Calculated properties

According to DFT (PBEsol), NaLuP2O6 (space group R3) has a static dielectric constant of 11. According to DFT (PBEsol), FrI2K2ORb (space group I4mm) has a static dielectric constant of 7. According to r2SCAN meta-GGA, YCd2SbO6 (space group R3) has a static dielectric constant of 15. According to DFT (PBEsol), Be2C3 (space group Pnnm) has a static dielectric constant of 13. At the DFT (PBEsol) level, Al3InMg2Se8 (space group R-3m) (remark: doubtful) shows a static dielectric constant of 13. According to DFT (PBEsol), antimony(V) oxide (space group Fdd2) (biaxially strained by -1% in the (001) plane) has a static dielectric constant of 10. Experiment gives Sb2O5 (phase not stated) a static permittivity of 20 (anodic passive film on the metal). At the r2SCAN+D3(BJ) level, lithium hexafluorotitanate (space group P-31m) (shear strain of +3.38% between the [0001] and [1-100] directions) shows a static dielectric constant of 10. According to DFT (PBEsol), Rb2AuCuSe2 (space group C2/m) (-1% uniaxial strain along [001]) has a static dielectric constant of 9. At the r2SCAN+D3(BJ)-ATM level, C4Si3Ti (space group Pmm2) (under biaxial strain of +1% in the (001) plane, other dimensions fixed) shows a static dielectric constant of 14. At the DFT (PBEsol) level, SnGe3Si2N8 (space group R-3m) (remark: doubtful) shows a static dielectric constant of 17. According to DFT (PBEsol), Rb3GaH6 (space group Fm-3m) has a static dielectric constant of 14. According to r2SCAN meta-GGA, Al3GaInP5 (space group Imm2) (biaxially strained by +0.5% in the (001) plane) has a static dielectric constant of 11. At the DFT (PBEsol) level, NbO10P2Sb (space group P4mm) shows a static dielectric constant of 12. According to DFT (PBEsol), B2CdGeO6 (space group R-3) has a static dielectric constant of 10. According to DFT (PBEsol), S2Te3Zn5 (space group I-4m2) (remark: doubtful) has a static dielectric constant of 11. According to DFT (PBEsol), Ba2HfO6Pd (space group Fm-3m) (remark: doubtful) has a static dielectric constant of 23. At the DFT (PBEsol) level, AlF6Sb (space group C2/m) shows a static dielectric constant of 10. At the r2SCAN+D4 level, CdCl2F2Rb2 (space group I4/mmm) shows a static dielectric constant of 6. At the DFT (PBEsol) level, Li3AgCl4 (space group R3m) (+2% biaxial strain in the (0001) plane, other dimensions held) shows a static dielectric constant of 5. At the r2SCAN meta-GGA level, Li3TaSe2Te2 (space group Cmm2) (+1.5% uniaxial strain along [010]) shows a static dielectric constant of 5. At the r2SCAN+D3(BJ) level, ClCsO6Ti (space group P312) shows a static dielectric constant of 12. According to r2SCAN+D3(BJ), normal spinel magnesium aluminate has a static dielectric constant of 8. In experiments on it, the static permittivity is 8.2. At the r2SCAN meta-GGA level, O5Ra4Sr (space group I4/m) (same cell size and shape as Ba4SrO5) shows a static dielectric constant of 38. At the r2SCAN meta-GGA level, CaCl2I2Rb2 (space group I4/mmm) shows a static dielectric constant of 7. According to DFT (PBEsol), BrCa4ClH6 (space group C2/m) (under biaxial strain of +1.5% in the (010) plane, other dimensions fixed) has a static dielectric constant of 15. At the DFT (PBEsol) level, Al4BaS4Se4Sr (space group C222) (at p = 2 GPa) shows a static dielectric constant of 9. At the r2SCAN meta-GGA level, La2LiNbO6 (space group P21/c) (biaxially strained by +0.5% in the (001) plane) shows a static dielectric constant of 35. According to r2SCAN meta-GGA, AlCaGaS2Se2 (space group P21) has a static dielectric constant of 9. According to DFT (PBEsol), Mg4GeSe2S3 (space group Cm) (remark: doubtful) has a static dielectric constant of 49. According to r2SCAN meta-GGA, cadmium cyanamide (space group R-3m) (biaxially strained by -0.5% in the (0001) plane) has a static dielectric constant of 11. According to r2SCAN meta-GGA, Cs2Na2Mg4As3P (space group I4mm) has a static dielectric constant of 12. According to r2SCAN meta-GGA, orthorhombic lanthanum tantalate has a static dielectric constant of 47. Experimentally, LaTaO4 (monoclinic P21/c) has a static permittivity of 21.2 (ceramic, 300 K, infrared reflectivity fit).